When CdBiS2Br (space group C2/m, #12) is calculated with r2SCAN, the formation energy is -0.75 eV/atom.
When a neutral tantalum-on-scandium antisite (Ta_Sc) in wolframite-type ScTaO4 (24-atom supercell) is calculated with r2SCAN, the net spin moment of the cell is 2 μB.
When a neutral germanium-site vacancy (V_Ge) (next to 4 Si) in PbSi3Ge4 (space group P-4m2, #115) (32-atom supercell) is calculated with PBEsol, the density of states within about 0.4 eV of the Fermi level is 0.211 states/eV per atom.
When a (0001)-oriented corundum-type In2O3 surface (14.6 Å thin film) is calculated with HSE06@PBE, the computed band gap is 2.63 eV. Experiment gives bulk In2O3 (corundum (α), R-3c) an optical gap of 3.7 eV.
When a (100)-oriented CaCo2P2 surface (space group I4/mmm, #139) (3.9 Å thin film) is calculated with PBE, the mean distance to the nearest neighbour is 2.227 Å, the distance between the film's outermost nuclei is 2.716 Å and the shortest distance between two atoms is 2.088 Å.
When Sc6GaTe2 (space group P-62m) is calculated with PBEsol, the lattice constant a is 7.604 Å and the lattice constant c is 3.894 Å.
When L12 MgAg3 (space group Pm-3m, #221) is calculated with EAM (force field), the volume is 18.2 Å³/atom. As measured, MgAg3 (Pm-3m) has a volume of 17.34 Å³/atom (diffraction).
When TiO2-II (space group Pbcn, #60) is calculated with Buckingham (force field), the volume is 10.0 Å³/atom. Experimentally, TiO2 (P42/mnm) has a volume of 10.41 Å³/atom (diffraction).
When a neutral tellurium-site vacancy (V_Te) (site 1 of 7) in WMo3SeTe7 (space group P3m1, #156) (36-atom cell, μi = μi(pure element)) is calculated with r2SCAN (remark: doubtful: it includes the strain energy of another functional's geometry), the formation energy is 1.75 eV.
When a (010)-oriented CoPtGeSi surface (space group Pmc21, #26) (12.1 Å thin film) is calculated with PBEsol, the mean distance to the nearest neighbour is 2.309 Å, the distance between the film's outermost nuclei is 10.61 Å and the shortest distance between two atoms is 2.261 Å.
We ran PBEsol on a (100)-oriented SnGeSi4 surface (space group Imm2, #44) (4.0 Å thick hydrogen-passivated film) and found that its electron affinity is 3.30 eV.
When a (010)-oriented RuCoNi surface (space group P21/m, #11) (3.8 Å thin film) is calculated with PET-OMat-S (machine-learned potential), the surface energy is 2.53 J/m2.
When InAlAsSb (space group P3m1) is calculated with PBEsol (remark: doubtful), the density of states within about 0.2 eV of the Fermi level is 0.038 states/eV per atom.
When In2SbP (space group P-4m2, #115) is calculated with LDA, the volume is 29.0 Å³/atom.
When the (100) surface of SnGe (space group Pmna) (6.4 Å film, hydrogen-capped) is calculated with PBEsol, the ionization potential is 4.63 eV.
When indium incorporated on the magnesium sublattice (In_Mg) in wurtzite-derived MgGeN2 (1 out of 8) is calculated with SevenNet-0 (machine-learned potential), the substitution energy is 2.40 eV.